DFT results

[HSE06] Cd₃ZnSSeTe₂ (#8): E_f = -0.67 eV/atom
[HSE06] Fe₂NbZr (#123) (remark: doubtful): E_f = 0.08 eV/atom
[HSE06] famatinite Cu₃SbS₄ (remark: doubtful: it includes the strain energy of another functional's geometry): E_f = -0.32 eV/atom; vs measured: formation enthalpy = -248 kJ/mol (powder, 298 K, EMF)
[PBEsol] In₃ScLa₂Te₆ (#8): E_f = -0.91 eV/atom
[r2SCAN] In₅AsSb₄ (#44): E_f = -0.26 eV/atom
[PBEsol] TaPt2 (Immm): E_f = -0.77 eV/atom
[PBEsol] InY (#63): E_f = -0.52 eV/atom
[LDA] Ti₂VSe₄Te₂ (#12) (remark: doubtful: it includes the strain energy of another functional's geometry): E_f = -0.82 eV/atom
[r2SCAN+SOC] TiTa2W3 (P2/m): E_f = -0.03 eV/atom
[PBEsol] Ni₆YP₄ (#187): E_f = -0.79 eV/atom
[LDA] Ca₄SiGe (#166): E_f = -0.57 eV/atom
[r2SCAN] Ni₂VZrGe₄ (#99): E_f = -0.39 eV/atom
[r2SCAN] CoRuSc₂ (#123): E_f = -0.43 eV/atom
[PBEsol+SOC] Sc₃N₂ (#166) (remark: doubtful: it includes the strain energy of another functional's geometry): E_f = -1.68 eV/atom
[r2SCAN] La2Zr3Zn2 (R3m): E_f = -0.10 eV/atom
[AM05] VHf₄TaC₃ (#156) (remark: doubtful: it includes the strain energy of another functional's geometry): E_f = -0.56 eV/atom
[PET-OMAD-S (machine-learned potential)] Ca₂Ge₂PAs₃ (#5): E_f = -0.49 eV/atom
[r2SCAN] GaIn₄AsSb₄ (#44): E_f = -0.25 eV/atom
[r2SCAN+SOC] Ta₄ZrHf₃N₄ (#107): E_f = -1.24 eV/atom
[LDA] Y3PdMg2 (P4/mmm) (remark: doubtful: it includes the strain energy of another functional's geometry): E_f = -0.34 eV/atom
[HSE06] BiInY₆O₂ (#225): E_f = -1.44 eV/atom
[r2SCAN] α-dimagnesium tricarbide: E_f = -0.01 eV/atom; vs measured: formation enthalpy = 80 kJ/mol (298 K)
[HSE06] Au₃Sc₂Y (#123) (remark: doubtful: it includes the strain energy of another functional's geometry): E_f = -0.86 eV/atom
[r2SCAN+D3(BJ)-ATM] K2LuTlI6 (R3) (remark: doubtful: it includes the strain energy of another functional's geometry): E_f = -1.65 eV/atom
[r2SCAN+D3(BJ)] 3R-gallium monoselenide: E_f = -0.68 eV/atom; vs measured: GaSe (phase not stated): formation enthalpy = -145 kJ/mol (single crystal, 298.15 K, combustion and synthesis calorimetry)
[PET-OMAD-S (machine-learned potential)] alpha-PbO2-type calcium dichloride: E_f = -2.45 eV/atom; vs measured: CaCl2 (CaCl2 type, Pnnm): formation enthalpy = -796 kJ/mol
[PBEsol] Hg₂CdMgS₄ (#121): E_f = -0.59 eV/atom
[HSE06] InZnAgBa (#160): E_f = -0.27 eV/atom
[PET-MAD-S 1.6 (machine-learned potential)] CdLi₂SiSe₃Te (#8): E_f = -0.88 eV/atom
[LDA] NbTa2Mo5 (I4/mmm) (remark: doubtful: it includes the strain energy of another functional's geometry): E_f = -0.13 eV/atom
[PBEsol] Nb₂TiC₂ (#166): E_f = -0.73 eV/atom
[PBEsol] In₆AsSb₅ (#156): E_f = -0.08 eV/atom